First-principles data

1. monoclinic Fe2BiO (P2_1/m): DFT (r2SCAN) atomic volume 18.4 Å^3/atom
2. monoclinic potassium tetrafluoroargentate(II): DFT (r2SCAN) atomic volume 17.3 Å^3/atom; vs experiment: K2AgF4 (Cmce): volume 17.95 Å³/atom (200 K, diffraction)